Computed values

Calculations on indium monosulfide (InS) in C2/m with PET-OMAD-S+D3(BJ) (machine-learned potential) yield a volume of 21.2 Å³ per atom. In the lab, InS (Pnnm) shows a volume of 23.29 Å³/atom (diffraction).
With GGA-PBE, we obtain for zinc-blende titanium carbide in F4̄3m a volume of 13.3 Å³ per atom. Measurements on TiC (Fm-3m) find a volume of 10.13 Å³/atom (diffraction).
With GGA-PBE, we obtain for aluminum (Al) in I4/mmm a volume of 16.5 Å³ per atom. Experiment gives Al (Fm-3m) a volume of 16.41 Å³/atom (diffraction).
Calculations on hexagonal Na3Bi in P63/mmc with GGA-PBEsol yield a volume of 30.5 Å³ per atom.
Calculations on In₃AlGa₂S₃Se₃ in Cm with PET-OMat-S+D3(BJ) (machine-learned potential) yield a volume of 25.2 Å³ per atom.
With LDA, we obtain for the aluminum gallium antimonide AlGaSb₂ in P4̄m2 a volume of 28.1 Å³ per atom.
Calculations on W₁₄TaMo intermetallic in I4̄2m with r²SCAN yield a volume of 16.3 Å³ per atom.
Calculations on Ti₄Ta₂HfVSi₈ in Cmmm with vdW-DF yield a volume of 15.9 Å³ per atom.
Calculations on zinc-blende cadmium selenide in F4̄3m with PET-OMat-S+D3(BJ) (machine-learned potential) yield a volume of 28.7 Å³ per atom. In experiments on CdSe (P63mc), the volume is 28.05 Å³/atom (diffraction).
With GGA-PBEsol, we obtain for niobium (Nb) a volume of 17.5 Å³ per atom. When Nb (Im-3m) is measured, the volume is 17.98 Å³/atom (diffraction).
Calculations on Ba₃SrH₆N₂Se₁₂ in P6̄ with PET-MAD-S 1.6+D3(BJ) (machine-learned potential) yield a volume of 23.1 Å³ per atom.
With PET-OMat-S (machine-learned potential), we obtain for rock-salt ytterbium monosulfide a volume of 19.7 Å³ per atom. In the lab, it shows a volume of 22.87 Å³/atom (diffraction).
Calculations on AlIn₃Sb₃N in R3m with MACE-MPA-0 (machine-learned potential) yield a volume of 28.0 Å³ per atom.
With CHGNet 0.3.0 (machine-learned potential), we obtain for the zirconium titanium nitride ZrTiN₂ in R3̄m a volume of 10.9 Å³ per atom.
With LDA, we obtain for Pt2Mo-type VNi2 in Immm a volume of 10.6 Å³ per atom. In the lab, it shows a volume of 11.57 Å³/atom (diffraction).
With GGA-PBE, we obtain for TaTiRu₂ intermetallic in P4/mmm a volume of 15.3 Å³ per atom.
Calculations on the magnesium aluminum indium sulfide MgAlInS₄ in Imma with RPBE yield a volume of 21.9 Å³ per atom.
Calculations on Al₃Ni intermetallic in Pm3̄m with EAM (force field) yield a volume of 13.7 Å³ per atom.
Calculations on Li3Ga2 in R-3m with PET-OMat-S (machine-learned potential) yield a volume of 15.1 Å³ per atom. Experiment gives it a volume of 15.30 Å³/atom (diffraction).
With GGA-PBE, we obtain for W₅Mo₂ intermetallic in Fmmm a volume of 16.0 Å³ per atom.
With Stillinger-Weber (force field), we obtain for ZnHg3S4 in P-43m a volume of 23.8 Å³ per atom.
Calculations on the barium strontium oxide BaSrO₂ in P4/mmm with GGA-PBE yield a volume of 19.9 Å³ per atom.
With GFN1-xTB (tight binding), we obtain for Si5Ge3 in P-43m a volume of 22.8 Å³ per atom.
Calculations on β-pyrochlore CsW₂O₆ with GGA-PBE yield a volume of 15.8 Å³ per atom.
Calculations on WSSe in Cm with PET-OMat-S+D3(BJ) (machine-learned potential) yield a volume of 18.8 Å³ per atom.
With GGA-PBEsol, we obtain for AlSb in F-43m a volume of 29.1 Å³ per atom. When AlSb (F-43m) is measured, the volume is 28.86 Å³/atom (diffraction).
Calculations on CuAu-ordered Ga2PAs in P-4m2 with LDA yield a volume of 20.9 Å³ per atom.
With GGA-PBE, we obtain for the titanium niobium carbide TiNbC in P3m1 a volume of 13.6 Å³ per atom.
Calculations on zinc-blende magnesium oxide with MACE-MPA-0 (machine-learned potential) yield a volume of 12.2 Å³ per atom. Experiment gives MgO (Fm-3m) a volume of 9.28 Å³/atom (77 K, diffraction).
With r²SCAN, we obtain for the tungsten molybdenum silicide WMoSi₄ in Cmmm a volume of 13.4 Å³ per atom.
With LDA, we obtain for gamma-indium monoselenide a volume of 28.2 Å³ per atom.
Calculations on 2H-zinc selenide with GGA-PBE yield a volume of 23.5 Å³ per atom. As measured, it has a volume of 22.39 Å³/atom (diffraction).